Simulation summary

## W2MoReSe7S, 2D sheet
PBEsol results
remark: doubtful
work function: 3.76 eV

## cubic Ti2C(001) surface, 8.6 Å thin film
PBE results
work function: 3.79 eV

## PtSb2 [P-3m1], (10-10) surface, 6.9 Å film
PBE+D3(BJ)-ATM+SOC results
work function: 4.49 eV

## HfZrSe2Te2 [P2/m], 2D sheet, number of layers: 2
PBE+D3(BJ) results
work function: 4.92 eV

## RhPt(11-20) surface [R-3m], 8.2 Å thin film
PBEsol results
work function: 5.15 eV

## rock-salt ZrN [Fm-3m], (001) surface, 6.8 Å film
r2SCAN results
remark: doubtful
work function: 2.08 eV
measured: ZrN (Fm-3m): work function 3.9 eV

## NbSSe [R3m], 2D sheet, number of layers: 4
LDA results
remark: doubtful
work function: 5.91 eV

## SrB6 [Pm-3m], (110) surface, 11.8 Å film
PBEsol+D3 results
work function: 4.84 eV
measured: SrB6 (Pm-3m): work function 2.67 eV (thermionic emitter)

## InSe [Pnnm], (010) surface, 11.1 Å film
PBE results
work function: 4.29 eV
measured: InSe (R3m): work function 4.5 eV ((001) face, XPS secondary-electron cutoff)

## CaCo2As2(101) surface [I4/mmm], 11.2 Å thin film
r2SCAN results
remark: doubtful
work function: 4.49 eV

## Cu3Au-type Pt3Mn(111) surface, 9.1 Å thin film
LDA results
work function: 5.46 eV

## HfPtSe2Te2, neutral missing tellurium atom (next to 1 Hf and 2 Pt) in a sheet, 36-atom host supercell
PBE results
remark: doubtful
work function: 4.72 eV

## Ni2AlSb(110) surface [Pmm2], 4.8 Å thin film
PBE results
work function: 4.40 eV

## PbBi(001) surface [Fm-3m], 9.6 Å thin film
LDA results
work function: 4.52 eV

## W2MoSi6(001) surface [C222], 13.3 Å thin film
r2SCAN results
work function: 4.24 eV

## beta-SbO2 [C2/c], (001) surface, 11.7 Å film
LAK results
work function: 6.62 eV

## Li7Sn2(110) surface [Cmmm], 11.9 Å thin film
PBE results
work function: 3.37 eV

## CoFe3(110) surface [P4/mmm], 4.0 Å thin film
PW91 results
work function: 4.55 eV

## NiPS4 [C2/m], 2D sheet, 1-layer slab
r²SCAN+rVV10 results
work function: 5.83 eV

## AgCoNiAl3(11-20) surface [P3m1], 4.2 Å thin film
r2SCAN results
work function: 4.63 eV

## LaRhSi3(100) surface [I4mm], 10.6 Å thin film
PBEsol results
work function: 3.93 eV

## Mg2SnSiN4(100) surface [I-4], 11.8 Å thin film
PBE results
work function: 5.33 eV

## D0c Pt3Al(101) surface, 8.9 Å thin film
PBEsol results
work function: 5.28 eV

## CoIr2 [C2/c], (001) surface, 6.5 Å film
r2SCAN results
remark: doubtful
work function: 5.23 eV

## hcp Ir(0001) surface [P63/mmc], 15.6 Å thin film
r2SCAN results
work function: 5.64 eV
measured: Ir (fcc, Fm-3m): work function 5.27 eV

## Cs2Rb(010) surface [Fmmm], 18.9 Å thin film
PBEsol results
work function: 2.06 eV

## CsRb, (010) film, about 13 Å thick (on the ordered crystal's own axes)
PBE+D3(BJ) results
work function: 2.19 eV

## MgZnO2(100) surface [Cmmm], 7.8 Å thin film
PBE results
work function: 5.32 eV

## BaCu2Ga [R-3m], (11-20) surface, 8.7 Å film
r²SCAN+D3(BJ) results
work function: 3.08 eV

## ScGeBiTe4, neutral Ge-on-Te antisite (next to 3 Bi and 3 Ge) in a sheet, 28-atom cell
r2SCAN results
remark: doubtful
work function: 6.10 eV

## Ta4WC5(010) surface [Immm], 8.8 Å thin film
PBEsol results
work function: 3.70 eV

## In3Sn(010) surface [Cm], 5.5 Å thin film
PBE results
work function: 4.06 eV